Calculated properties

Q: What does OFR2 give for Sm4GaSbS9 in Aea2?
A: The V/N is 22.4 Å³/atom.
In the lab, it shows a volume of 22.52 Å³/atom (293 K, diffraction).

Q: What does RPBE give for beta-FeB?
A: The incompressibility is 265 GPa.
Measurements on it find a bulk modulus of 248 GPa (powder, X-ray diffraction in a diamond anvil cell to 24 GPa).

Q: What does revPBE give for CeB$_{6}$ in Pm$\bar{3}$m (remark: in its own antiferromagnetic order)?
A: The net spin moment is 0.00 μB per atom.

Q: What does RPBE give for Nb$_{2}$CAs MAX phase in P6$_{3}$/mmc?
A: The isotropic modulus of rigidity is 117 GPa, the polycrystalline Young's modulus E is 292 GPa, the isotropic Poisson's ratio is 0.252, the C11 is 318 GPa, the C12 is 106 GPa and the C13 is 150 GPa.

Task: estimate the optB88-vdW result for Pb$_{2}$Pd in I4/mcm.
Answer: longitudinal sound velocity 2.75 km/s, v$_{T}$ 1.17 km/s and Debye temperature (Θ$_{D}$) 135 K
When it is measured, the Debye temperature is 147 K (single crystal, calorimetric, normal-state low-temperature specific heat).

Task: estimate the HSEsol result for SrBi2O6 in P-31m.
Answer: E$_{f}$ -1.38 eV/atom

Q: What does HSE06+D3 give for tetragonal WBaO$_{4}$?
A: The optical dielectric constant is 3.20.

Task: estimate the MS2 result for alpha-Sm.
Answer: a 3.587 angstrom and c-axis length 25.853 angstrom
As measured, it has a = 3.621, c = 26.25 Å (Sm type, rhombohedral (hexagonal axes), single crystal, Weissenberg and precession X-ray).

Task: estimate the r2SCAN+D4 result for Mo$_{2}$FeRbO$_{8}$ in P$\bar{3}$m1 (remark: in its own antiferromagnetic order).
Answer: net spin moment 0.00 μB per atom

Task: estimate the HSEsol result for V$_{3}$LiO$_{8}$ in P2$_{1}$/m.
Answer: computed min. direct gap 3.42 eV

Task: estimate the G0W0 from r2SCAN, plus r2SCAN's shift by spin-orbit coupling result for orthorhombic SiSe$_{2}$ (r2SCAN+rVV10 optimized structure).
Answer: computed min. direct gap 3.73 eV

Task: estimate the r2SCAN0 result for thenardite-type Cd$_{2}$SiO$_{4}$.
Answer: E$_{f}$ -2.11 eV/atom

Task: estimate the r2SCAN+U result for RbCoF3 in Pm-3m (remark: without LO-TO splitting).
Answer: top zone-centre optical mode 391 1/cm
In the lab, RbCoF3 (Pm-3m) shows a highest zone-centre phonon of 372.6 cm⁻¹ (infrared reflectivity fit).

Q: What does MS2 give for sigma-Ta2Al in P42/mnm?
A: The V/N is 16.6 Å³/atom.

Task: estimate the revPBE result for CuP$_{2}$ in P2$_{1}$/c.
Answer: E$_{f}$ -0.11 eV/atom
In the lab, it shows a formation enthalpy of -121 kJ/mol, or -0.418 eV/atom (298 K).

Q: What does vdW-DF-cx give for hauerite (MnS$_{2}$) in Pa$\bar{3}$?
A: The spin magnetic moment μ$_{S}$ on the manganese atom is 1.04 Bohr magnetons.
As measured, MnS2 (Pa-3) has an ordered moment of 5 μB (pyrite, for Mn).